Within LDA, simple cubic antimony is found to have an atomic volume of 28.5 Å3/atom. In the lab, it shows a volume of 31.55 Å³/atom (diffraction).